* monoclinic calcium tungsten oxide [P2/c, no. 13]: AM05 calculated smallest direct gap 3.484 eV
* BeZn3Se3Te [R3m]: HSE06 hybrid DFT calculated band gap 1.8 eV
* tetragonal BaLi₂O₄Ti [I4̄2m, no. 121]: rigid-ion Morse (force field) volume 13 Å³ per atom
* NiAs-type NbS [P63/mmc], -2% uniaxial strain along [1-100]: DFT-LDA lowest optical phonon at the zone centre (negative if imaginary) 153.7 cm⁻¹
* cubic BaMoO₃, -3% [111] uniaxial strain: r2SCAN meta-GGA (remark: without LO-TO splitting) highest zone-center phonon 556 cm⁻¹
* V3Mo3Ni2 [R32]: r2SCAN meta-GGA lattice constant a 6.720 Å, lattice constant c 8.258 Å, density 8.608 g/cm³, mean distance to the nearest neighbour 2.434 Å
* tetragonal Ag₂Au₂InSb [P4̄m2, no. 115]: HSE06 hybrid DFT density of states within about 0.2 eV of the Fermi level 0.280 states/eV per atom
* orthorhombic BaSr₃Te₄ [Cmmm, no. 65]: DFT (PBEsol) lowest optical phonon at the zone centre (negative if imaginary) 44.99 cm⁻¹
* tetragonal CdMgS₂ [I4̄2d, no. 122]: LDA+U highest zone-centre vibration of the computed cell 359.5 cm⁻¹
* tetragonal AgW₄ [I4/mmm, no. 139]: MACE-MPA-0 (machine-learned potential) shear modulus (Hill average) 79.65 GPa, Young's modulus (Hill average) 213.4 GPa, elastic constant C11 310.5 GPa, elastic constant C12 203.1 GPa, elastic constant C13 169.8 GPa, elastic constant C33 295.2 GPa
* tetragonal F₈Li₅Y [I4̄m2, no. 119], at the lattice parameters of LaLi₅F₈: MN12-SX calculated band gap 9.1 eV
* baddeleyite-type lutetium oxyfluoride: r2SCAN+D4 formation energy -4.2 eV per atom
* cubic CrGa₄ [Im3̄m, no. 229]: HSE06 hybrid DFT calculated band gap 0.0 eV
* trigonal BaO₆Pd₂Ra [P3m1, no. 156]: PBEsol0 calculated band gap 4.1 eV
* CGaZr₂ MAX phase: rev-vdW-DF2 formation energy -0.8 eV per atom
* tetragonal Al₂Cu₂NiRhTa₂ [P4̄m2, no. 115]: DFT (PBEsol) phonon-limited resistivity at 300 K 54 μΩ cm
* orthorhombic AlMg₆Sn [Amm2, no. 38]: HISS volume 22 Å³ per atom
* trigonal Ag₂BaS₂ [P3̄m1, no. 164]: r2SCAN meta-GGA volume 24 Å³ per atom; vs expt.: volume = 23.97 Å³/atom (diffraction)
* LuCo2Ge2 [Fmmm]: AM05 volume 15 Å³ per atom
* tetragonal Co₄FeZn₃ [P4/mmm, no. 123]: DFT (PBEsol) (remark: without LO-TO splitting) highest zone-center phonon 288 cm⁻¹
* tetragonal Co₂CuTi₃ [P4/mmm, no. 123], biaxial ε∥ = +3%, (001) plane: PET-OMat-S (machine-learned potential) volume 14 Å³ per atom
* tetragonal MgTe₅Zn₄ [I4̄, no. 82]: DFT (PBEsol) bulk modulus 47 GPa
* tetragonal CaCoGe₂Mn [I4̄m2, no. 119], biaxial ε∥ = +1.5%, (001) plane: PBEsol+DMFT calculated band gap 0.0 eV
* Cd3In2GaP3Se3 [Cm], +1.6% biaxial strain in the (010) plane: r2SCAN+D3(BJ) calculated band gap 0.8 eV
* monoclinic Ba₂CaF₆Sr₃ [C2/m, no. 12]: PET-MAD-S 1.6 (machine-learned potential) formation energy -3.1 eV per atom
* monoclinic calcium pyrovanadate [C2/m, no. 12]: PET-OMat-S (machine-learned potential) (remark: without LO-TO splitting) highest zone-center phonon 898 cm⁻¹
* Na5CuSbAs [R3m]: DFT (PBEsol) formation energy -0.3 eV per atom
* orthorhombic IrMn [Cmmm, no. 65]: MACE-MPA-0 (machine-learned potential) (remark: not the ground state) volume 14 Å³ per atom; vs expt.: IrMn (P4/mmm): volume = 13.53 Å³/atom (diffraction)
* hexagonal CdCl₃Fr [P6₃/mmc, no. 194]: DFT (PBEsol) calculated smallest direct gap 3.593 eV
* orthorhombic cobalt monogermanide [Pnma, no. 62], biaxial ε∥ = -2%, (010) plane: r2SCAN+rVV10+SOC calculated band gap 0.0 eV; vs expt.: unstrained CoGe (P213): band gap = 0 eV (metallic, no gap)
* rhombohedral AlInO₆SnSr [R3, no. 146], biaxially strained by +2% in the (112̄0) plane, cell otherwise fixed: r2SCAN meta-GGA static dielectric constant 10
* monoclinic cadmium cyanamide [C2/m, no. 12]: DFT (PBEsol) elastic constant C11 119.4 GPa, elastic constant C12 61.51 GPa, elastic constant C13 81.27 GPa, elastic constant C33 264.3 GPa, elastic constant C44 11.72 GPa